DFT results

[GGA-PBE] anatase (titanium dioxide), at a pressure of 12 GPa: volume = 11.0 Å³/atom; vs measured: TiO2 (I41/amd) at ambient pressure: volume = 11.36 Å³/atom (diffraction)
[GW (G0W0@PBEsol)] ZrCoBi (F-43m): theoretical smallest direct gap = 1.805 eV
[DFT-LDA] RbNa5S6 (Amm2), +3% biaxial strain in the (010) plane, other dimensions held: theoretical smallest direct gap = 1.529 eV
[optB88-vdW] Bi₃Ta₃Te₄Se₂ (P3m1, No. 156): theoretical band gap = 0.00 eV